Compound & Space group & Case & Method & Remark & Result & measured \\
\hline
YScAlN3 & Imm2 & - & PET-OMat-S (machine-learned potential) & without LO-TO splitting & maximum zone-center phonon frequency (no LO-TO splitting) 595 cm⁻¹ & - \\
Bi$_{2}$K$_{3}$Rb$_{3}$ & P$\bar{6}$m2 & - & DFT (PBEsol) & - & volume per atom 47.2 A^3/atom & - \\
MoReSe4 & P-6m2 & - & DFT-LDA & - & volume per atom 19.0 A^3/atom & - \\
HfMgO$_{3}$ & R$\bar{3}$ & - & DFT (PBE) & without LO-TO splitting & maximum zone-center phonon frequency (no LO-TO splitting) 653 cm⁻¹ & - \\
NbO$_{6}$Sc$_{2}$Sr & R32 & - & MACE-MPA-0 (machine-learned potential) & without LO-TO splitting & maximum zone-center phonon frequency (no LO-TO splitting) 723 cm⁻¹ & - \\
CsF$_{6}$GeNa & F$\bar{4}$3m & - & DFT (PBE) & doubtful & hole effective mass (harmonic mean over directions) 7.950 m_e & - \\
Fe3Co3Zn2C2 & P4mm & +2% biaxial strain in the (001) plane & DFT (PBE) & - & mean density of states in a window of roughly ±0.2 eV centred on E$_{F}$ 0.782 states/eV per atom; spin polarization near the Fermi level -65.29 %; highest spin magnetic moment among all atomic sites 1.486 μB & - \\
WC-type NTa & - & +1.5% (0001) biaxial strain & DFT (PBE) & - & perpendicular strain ε$_{⊥}$ along the (0001) normal -0.512 % & - \\
C$_{3}$Hf$_{4}$N & Pm$\bar{3}$m & +2.4% (001) biaxial strain & DFT (PBEsol) & - & calculated band gap 0.00 eV & - \\
CuRh & P$\bar{6}$m2 & ε$_{biax}$ = +2% in the (0001) plane, all other strains zero & SCAN & - & mean density of states in a window of roughly ±0.2 eV centred on E$_{F}$ 1.043 states/eV per atom; average v$_{F}$ 3.556 10⁵ m/s; spin polarization near the Fermi level -43.62 %; highest spin magnetic moment among all atomic sites 0.498 μB; E$_{strain}$ 13.48 meV per atom; direction-averaged in-plane stress σ$_{ip}$ (positive for tension) 9.038 GPa & - \\
Al$_{2}$As$_{4}$Ga$_{3}$Sb & R3m & +0.8% (0001) biaxial strain & GFN1-xTB (tight binding) & - & volume per atom 24.2 A^3/atom & - \\
HfZrN2 & P4/mmm & - & DFT (PBEsol) & - & mean density of states in a window of roughly ±0.2 eV centred on E$_{F}$ 0.297 states/eV per atom & - \\
NiSiTi & F$\bar{4}$3m & -3.6% (110) biaxial strain & DFT (PBE) & - & volume per atom 13.7 A^3/atom & unstrained NiSiTi (Pnma): volume = 13.19 Å³/atom (diffraction) \\
Ni$_{3}$PdSi$_{4}$ & Pm & - & revPBE & - & volume per atom 13.2 A^3/atom & - \\
C$_{2}$SiTi & P$\bar{4}$m2 & - & DFT (PBE) & without LO-TO splitting & maximum zone-center phonon frequency (no LO-TO splitting) 750 cm⁻¹ & - \\
h-MgO & - & -2.4% (11$\bar{2}$0) biaxial strain & DFT (PBE) & - & volume per atom 11.1 A^3/atom & unstrained MgO (Fm-3m): volume = 9.35 Å³/atom (300 K, diffraction) \\
CdF$_{2}$ & - & 2D sheet, +3% equibiaxial in-plane strain & DFT (PBE) & - & CBM depth below vacuum 4.86 eV & - \\
rock-salt NTi & Fm$\bar{3}$m & - & DFT (PBEsol) & - & volume per atom 9.3 A^3/atom & volume = 9.49 Å³/atom (diffraction) \\
Y2TaNbO8 & P2 & at 12 GPa & PBE0@PBE & - & calculated band gap 6.35 eV & - \\
BiCs$_{2}$F$_{6}$Tl & Fm$\bar{3}$m & - & DFT (PBE) & - & crystallographic density D$_{x}$ 5.344 g/cm3; mean nearest-neighbour distance 2.571 Å; a-axis lattice constant 9.952 Å; mean distance between the fluorine site and the 2 closest atoms 2.488 Å & a = 9.727 Å (diffraction) \\
F$_{7}$Li$_{2}$VZn & Imma & - & r2SCAN meta-GGA & - & total magnetic moment per atom 0.18 μB/atom & - \\
As$_{7}$In$_{8}$P & I$\bar{4}$2m & - & MACE-MPA-0+D3(BJ) (machine-learned potential) & - & C$_{44}$ 32.69 GPa & - \\
AlAsB$_{3}$N$_{3}$ & Pmm2 & - & PBE+D3(BJ) & - & minimum optical phonon frequency ω$_{min}$ at the Γ point (imaginary modes negative) -159.8 cm⁻¹ & - \\
HgPbSSe & R3m & - & PET-MAD-S 1.6 (machine-learned potential) & - & minimum optical phonon frequency ω$_{min}$ at the Γ point (imaginary modes negative) 51.91 cm⁻¹ & - \\
CoRuGeSi & Pm & - & PET-OMat-S (machine-learned potential) & without LO-TO splitting & maximum zone-center phonon frequency (no LO-TO splitting) 429 cm⁻¹ & - \\
Sc3GaN4 & P4/mmm & - & HSEsol & - & calculated band gap 1.23 eV & - \\
In$_{2}$LiRh & Fm$\bar{3}$m & - & DFT (PBEsol) & - & a-axis lattice constant 6.426 Å; crystallographic density D$_{x}$ 8.497 g/cm3; mean nearest-neighbour distance 2.783 Å & - \\
CuRuTaTi & P4mm & - & DFT-LDA & - & enthalpy of formation -0.24 eV per atom & - \\
Al2SbAs & Pmn21 & - & r2SCAN meta-GGA & without LO-TO splitting & maximum zone-center phonon frequency (no LO-TO splitting) 367 cm⁻¹ & - \\
AlC$_{2}$Nb & P6$_{3}$mc & - & DFT (PBE) & without LO-TO splitting & maximum zone-center phonon frequency (no LO-TO splitting) 828 cm⁻¹ & - \\
wurtzite MgTe & - & under 1.5 GPa pressure & PET-MAD-S 1.6 (machine-learned potential) & - & volume per atom 32.5 A^3/atom & MgTe (P63mc) at ambient pressure: volume = 32.42 Å³/atom (diffraction) \\
InSbNAs & R3m & - & WC & doubtful: the gap is so narrow that the bands may be inverted & electron effective mass 0.07 m_e & - \\